Calculated properties

InGa₇Se₈ in P3m1 / PBE+D3(BJ) / V/N: 25.1 Å³ per atom
Ag2Te in Cmce / MACE-MPA-0 (machine-learned potential) / V/N: 24.6 Å³ per atom; vs expt.: Ag2Te (P21/c): volume = 22.58 Å³/atom (295 K, diffraction)